DFT results

[PET-OMat-S (machine-learned potential)] GaAuO₂ in R-3m: second-order elastic constant C44 = 30.24 GPa, Poisson's ratio (Voigt–Reuss–Hill average) = 0.337, longitudinal sound velocity vl (polycrystalline) = 4.760 km s⁻¹, aggregate shear-wave velocity VS = 2.360 km s⁻¹, Debye characteristic temperature from elastic data = 339.5 K
[Stillinger-Weber (force field)] Hg2ZnTe3 in I-4m2: second-order elastic constant C44 = 17.68 GPa, Poisson's ratio (Voigt–Reuss–Hill average) = 0.344, longitudinal sound velocity vl (polycrystalline) = 3.006 km s⁻¹, aggregate shear-wave velocity VS = 1.464 km s⁻¹, Debye characteristic temperature from elastic data = 154.6 K
[PET-OMAD-S (machine-learned potential)] ordered Mg₀.₅Cd₀.₅Te in P3m1: second-order elastic constant C44 = 10.30 GPa, Poisson's ratio (Voigt–Reuss–Hill average) = 0.355, longitudinal sound velocity vl (polycrystalline) = 3.329 km s⁻¹, aggregate shear-wave velocity VS = 1.580 km s⁻¹, Debye characteristic temperature from elastic data = 163.6 K
[PET-OMAD-S (machine-learned potential)] chalcopyrite GaAgTe₂: second-order elastic constant C44 = 23.29 GPa, Poisson's ratio (Voigt–Reuss–Hill average) = 0.333, longitudinal sound velocity vl (polycrystalline) = 3.398 km s⁻¹, aggregate shear-wave velocity VS = 1.701 km s⁻¹, Debye characteristic temperature from elastic data = 182.8 K; vs measured: longitudinal speed of sound = 2.99 km/s, Debye temperature = 212 K (chalcopyrite)
[PET-OMAD-S (machine-learned potential)] delafossite CuGaO2 in R-3m: second-order elastic constant C44 = 24.20 GPa, Poisson's ratio (Voigt–Reuss–Hill average) = 0.346, longitudinal sound velocity vl (polycrystalline) = 6.131 km s⁻¹, aggregate shear-wave velocity VS = 2.972 km s⁻¹, Debye characteristic temperature from elastic data = 448.4 K
[PET-OMAD-S (machine-learned potential)] Ni₂CaSi₂ in I4/mmm: second-order elastic constant C44 = 68.96 GPa, Poisson's ratio (Voigt–Reuss–Hill average) = 0.294, longitudinal sound velocity vl (polycrystalline) = 6.091 km s⁻¹, aggregate shear-wave velocity VS = 3.290 km s⁻¹, Debye characteristic temperature from elastic data = 444.4 K
[GGA-PBEsol] AuIn2 in Fm-3m: second-order elastic constant C44 = 25.33 GPa, Poisson's ratio (Voigt–Reuss–Hill average) = 0.358, longitudinal sound velocity vl (polycrystalline) = 3.154 km s⁻¹, aggregate shear-wave velocity VS = 1.484 km s⁻¹, Debye characteristic temperature from elastic data = 174.5 K; vs measured: Debye temperature = 187 K
[GGA-PBEsol] L12 Pt3Sn in Pm-3m: second-order elastic constant C44 = 79.46 GPa, Poisson's ratio (Voigt–Reuss–Hill average) = 0.364, longitudinal sound velocity vl (polycrystalline) = 4.225 km s⁻¹, aggregate shear-wave velocity VS = 1.956 km s⁻¹, Debye characteristic temperature from elastic data = 259.9 K
[SevenNet-0 (machine-learned potential)] ordered Sc₀.₅In₀.₅N in P4/nmm: second-order elastic constant C44 = 100.9 GPa, Poisson's ratio (Voigt–Reuss–Hill average) = 0.283, longitudinal sound velocity vl (polycrystalline) = 6.886 km s⁻¹, aggregate shear-wave velocity VS = 3.787 km s⁻¹, Debye characteristic temperature from elastic data = 545.6 K
[SevenNet-l3i5 (machine-learned potential)] Mo₂CAl in P-6m2: second-order elastic constant C44 = 54.04 GPa, Poisson's ratio (Voigt–Reuss–Hill average) = 0.347, longitudinal sound velocity vl (polycrystalline) = 6.672 km s⁻¹, aggregate shear-wave velocity VS = 3.225 km s⁻¹, Debye characteristic temperature from elastic data = 454.3 K
[vdW-DF2] Pd in Fm-3m: second-order elastic constant C44 = 40.86 GPa, Poisson's ratio (Voigt–Reuss–Hill average) = 0.402, longitudinal sound velocity vl (polycrystalline) = 3.648 km s⁻¹, aggregate shear-wave velocity VS = 1.476 km s⁻¹, Debye characteristic temperature from elastic data = 192.5 K; vs measured: C44 = 71.73 GPa (fcc, single crystal, 300 K, adiabatic), Poisson's ratio = 0.39 (296 K, annealed), longitudinal speed of sound = 4372 m/s (polycrystal, 293 K), transverse speed of sound = 1900 m/s, or 1.9 km/s (fcc), Debye temperature = 275 K (fcc, 298 K, calorimetric)
[PET-OMAD-S (machine-learned potential)] ZnCaSbF in P4/nmm: second-order elastic constant C44 = 21.09 GPa, Poisson's ratio (Voigt–Reuss–Hill average) = 0.308, longitudinal sound velocity vl (polycrystalline) = 3.917 km s⁻¹, aggregate shear-wave velocity VS = 2.065 km s⁻¹, Debye characteristic temperature from elastic data = 255.9 K
[PET-MAD-S 1.6 (machine-learned potential)] GaYN₂ in P-4m2: second-order elastic constant C44 = 48.93 GPa, Poisson's ratio (Voigt–Reuss–Hill average) = 0.361, longitudinal sound velocity vl (polycrystalline) = 6.088 km s⁻¹, aggregate shear-wave velocity VS = 2.843 km s⁻¹, Debye characteristic temperature from elastic data = 390.3 K
[GGA-PBEsol] zinc-blende BeS in F-43m: second-order elastic constant C44 = 82.96 GPa, Poisson's ratio (Voigt–Reuss–Hill average) = 0.223, longitudinal sound velocity vl (polycrystalline) = 8.779 km s⁻¹, aggregate shear-wave velocity VS = 5.241 km s⁻¹, Debye characteristic temperature from elastic data = 714.1 K
[PET-OMat-S (machine-learned potential)] Al₂NbTi in I4/mmm: second-order elastic constant C44 = 117.1 GPa, Poisson's ratio (Voigt–Reuss–Hill average) = 0.278
[PET-OMat-S (machine-learned potential)] CdPbSe₂ in R-3m: second-order elastic constant C44 = 23.85 GPa, Poisson's ratio (Voigt–Reuss–Hill average) = 0.321, longitudinal sound velocity vl (polycrystalline) = 3.331 km s⁻¹, aggregate shear-wave velocity VS = 1.710 km s⁻¹, Debye characteristic temperature from elastic data = 190.6 K